SnSSe (P-3m1), Se_S[0], 24-atom cell by hybrid DFT (HSE06) → calculated largest eigenvalue gap in the neighborhood of the Fermi level 1.418 eV, calculated energy gap between occupied and unoccupied states 1.418 eV; vs measured: SnSSe (alloy, P-3m1): band gap = 1.59 eV (nanostructure, diffuse reflectance)
Sc2InGaO6 (P-3m1), neutral Cu interstitial, 30-atom cell by hybrid DFT (HSE06) → calculated largest eigenvalue gap in the neighborhood of the Fermi level 1.609 eV, calculated energy gap between occupied and unoccupied states 0.000 eV
W4S7Te (P3m1) by PBE+D3(BJ) → calculated largest eigenvalue gap in the neighborhood of the Fermi level 0.340 eV, calculated energy gap between occupied and unoccupied states 0.340 eV
AlGa5N6 (R3), O_N (site 4 of 4), 8.33% O by DFT (r2SCAN) → calculated largest eigenvalue gap in the neighborhood of the Fermi level 2.174 eV, calculated energy gap between occupied and unoccupied states 0.000 eV
SnSiO4 (C2221), V_Sn[0], 24-atom cell by HSE06@PBE (remark: doubtful) → calculated largest eigenvalue gap in the neighborhood of the Fermi level 2.309 eV
Hg2SiO4 (Fddd), Sb_Si, 1 in 4 by mBJ → calculated largest eigenvalue gap in the neighborhood of the Fermi level 1.623 eV, calculated energy gap between occupied and unoccupied states 0.000 eV
ZnMgGe4O10 (Amm2), Zn_Ge[0] (site 2 of 2), 48-atom cell by HSE06+D3(BJ)-ATM → calculated largest eigenvalue gap in the neighborhood of the Fermi level 2.851 eV, calculated energy gap between occupied and unoccupied states 0.249 eV, net spin magnetization integrated over the cell 2 μB, largest single-site spin moment (m_max) 0.388 μB
AgCu3I4 (P-43m), Te_I, 6.25% Te by DFT-PBEsol → calculated largest eigenvalue gap in the neighborhood of the Fermi level 1.012 eV, calculated energy gap between occupied and unoccupied states 0.000 eV